compound, space group, case, theory, remark, result, observed
SnHgZn2S4, "I-42m, No. 121", -, MACE-MPA-0 (machine-learned potential), -, formation energy from the elements -0.4 eV per atom, -
Ni4BiSn2Sb, I4/mmm, -, r2SCAN+rVV10, -, density of states within about 0.2 eV of the Fermi energy 0.627 states/eV per atom, -
InAlBAs3, P3m1, P3m1 order with 50% unlike pairs, PBEsol, -, density of states within about 0.4 eV of the Fermi energy 0.066 states/eV per atom; ΔE relative to the P3m1 ordered structure (33% unlike pairs) -41.72 meV/atom, -
BaTa4C6, "P4/mmm, No. 123", in the BaTa4O6 lattice, SevenNet-0 (machine-learned potential), -, single-crystal elastic constant C44 19.57 GPa; ν_VRH 0.397, -
Fe6Cu3PdNi2, P4/mmm, -, PBEsol, -, magnetic moment 1.5 Bohr magnetons per atom, -
Ag2HgGeSe3Te, "Cm, No. 8", -, SG4, -, V/N 27 Å³/atom, -
La2PAs, P4/mmm, -, r2SCAN, -, unit-cell parameter a 4.337 Å; c 6.133 Å; mass density 5.524 g cm⁻³; average nearest-neighbor distance ⟨dNN⟩ 3.066 Å, -
SrPbCl6, R-3m, on the lattice of SrPtCl6, r2SCAN+rVV10, -, electron band mass 0.20 m0, -
RuPt2Ni2Si5, "P4mm, No. 99", -, PET-OMat-S (machine-learned potential), -, lowest optical-branch frequency at the BZ center (negative for an imaginary mode) 21.77 1/cm, -
Ti2TaSn, P42/mmc, -, PBEsol, -, density of states within about 0.2 eV of the Fermi energy 1.630 states/eV per atom, -
RuCoPbO6, P312, -2.25% uniaxial strain along [0001], PBEsol+DMFT, -, calculated Eg 0.0 eV, -
ZrSiC2, "P63mc, No. 186", -, PET-OMat-S (machine-learned potential), -, compression modulus 153 GPa, -
NbO, P4/nmm, -, r2SCAN, -, unit-cell parameter a 2.860 Å; c 5.688 Å; mass density 7.773 g cm⁻³; average nearest-neighbor distance ⟨dNN⟩ 2.171 Å, NbO (Pm-3m): density = 7.26 g/cm³ (293 K)
Fe2Si8As3P5, "P1, No. 1", "P1 site ordering, fraction of unlike pairs = 42%", LAK, -, calculated lowest direct bandgap 1.559 eV, -
Pb3Cd2S2Te3, "Cm, No. 8", -, PBEsol, doubtful: the gap is so narrow that the bands may be inverted, reciprocal of the direction-averaged inverse hole effective mass 0.283 m0, -
wolframite InTaO4, -, -1% equibiaxial strain in (010), DD-RSH-CAM, -, strong optical absorption onset E_onset at 10 μm⁻¹ 6.816 eV; power reflection coefficient at 589 nm 10.81 %; real refractive index (589 nm) 1.980; k at 589 nm 0.000; real refractive index (193 nm) 2.519; k at 193 nm 0.001, -
LaSb, P63/mmc, -, RPA@r2SCAN, -, total-energy difference E − E_Pm-3m -47.33 meV/atom, -
BaAg2Ge2, "I4/mmm, No. 139", -, SevenNet-l3i5 (machine-learned potential), -, V/N 24 Å³/atom, volume = 22.42 Å³/atom (diffraction)
MnB2GeO6, "R-3, No. 148", ferromagnetic order, mTASK, -, largest atomic spin magnetic moment 4.720 Bohr magnetons, -
Nb2MoCu, "P4/mmm, No. 123", -, r2SCAN, -, mass density 9.029 g cm⁻³; average nearest-neighbor distance ⟨dNN⟩ 2.743 Å; unit-cell parameter a 3.256 Å; c 5.989 Å; average Cu-site bond length (8 nearest neighbors) 2.739 Å, -
Ti3Zn5, Pmmm, -, r2SCAN, -, magnetic moment 0.3 Bohr magnetons per atom, -
BaCu2InSe3S, "Cm, No. 8", uniaxial strain ε = -4.5% along [010], HSE06, -, density of states within about 0.2 eV of the Fermi energy 0.324 states/eV per atom, -
HgMg4S3Se2, "Imm2, No. 44", -, r2SCAN, -, formation energy from the elements -1.3 eV per atom, -
Pt3ZnSb2, "Cmcm, No. 63", -, MACE-MPA-0 (machine-learned potential), -, formation energy from the elements -0.4 eV per atom, -
ScSiGe, Cmcm, -, PBEsol, doubtful, density of states within about 0.2 eV of the Fermi energy 0.376 states/eV per atom, -
As2S3, "P-1, No. 2", +1% equibiaxial strain in (001), r2SCAN+D3(BJ), -, reciprocal of the direction-averaged inverse hole effective mass 1.312 m0; E_strained − E_unstrained 0.814 meV/atom; ⟨σ∥⟩ (tension positive) 0.586 GPa, -
RbGaBr6, "P1, No. 1", -, SCAN, doubtful, reciprocal of the direction-averaged inverse hole effective mass 3.036 m0, -
Cu4Al2InBS8, "C2, No. 5", -0.5% equibiaxial strain in (001), SCAN, -, reciprocal of the direction-averaged inverse hole effective mass 0.926 m0, -
Mg4Ag2Au4InPb, "P2/m, No. 10", -, AM05, doubtful: it includes the strain energy of another functional's geometry, formation energy from the elements -0.3 eV per atom, -
Na2CuSnCl6, "R3, No. 146", pressurized to 1 GPa, r2SCAN, -, volumetric strain -2.675 %, -
Al8N7As, Fmm2, -, PBEsol, doubtful, static dielectric constant ε0 10, -
LiVC2O6, R-3, -, PBEsol, -, V/N 9 Å³/atom, -